Rh₂AlSi₂ (space group P-3m1) was studied in DFT (r2SCAN), where its K0 equals 180 GPa. Within r²SCAN+rVV10, Y2Bi4O8Te (space group Cmmm) is found to have a computed bandgap of 0.00 eV. Nb2AuC (space group P-3m1) was studied in DFT (r2SCAN), where its cell volume per atom equals 15.1 A^3/atom. YTiGe (space group P4/nmm) was studied in DFT (r2SCAN), where its cell volume per atom equals 21.1 A^3/atom. In the lab, it shows a volume of 20.85 Å³/atom (diffraction).